ordered GaP0.5As0.5 (P3m1), fixed Al2PAs cell by DFT-PBEsol (remark: without LO-TO splitting) -> highest zone-center phonon frequency 344 cm-1
CdZnSeTe (P3m1) by DFT-HSE06 -> calculated smallest direct gap 0.719 eV
HfZr2Nb2C2N3 (Imm2), +2.4% uniaxial strain along [100] by DFT-PBEsol -> volume 12 Å³/atom
Cu7InO4 (R-3m), pressurized to 2 GPa by DFT-PBE -> volume 14 Å³/atom
ordered InGa0.5Al0.5O3 (P-6m2) by PBE+D4 -> calculated smallest direct gap 1.956 eV
PbHg6Se7 (R3m) by DFT-PBE -> volume 32 Å³/atom
orthorhombic tridymite (SiO2) (C2221), (100) in-plane biaxial strain of +2% by BKS (force field) -> volume 16 Å³/atom; vs experiment: unstrained SiO2 (C2221): volume = 15.08 Å³/atom (diffraction)
T-CuLa2O4 (I4/mmm) by DFT-PBE -> lattice constant a 3.820 Å, lattice constant c 13.17 Å, density 7.006 g/cm³, mean distance to the nearest neighbour 2.139 Å, shortest distance from Cu to its first shell of neighbours 1.910 Å, longest distance from Cu to its first shell of neighbours 1.910 Å; vs experiment: a = 3.778, c = 13.093 Å (tetragonal K2NiF4 type); CuLa2O4 (Cmce): density = 7.03 g/cm³ (single crystal, annealed in N2)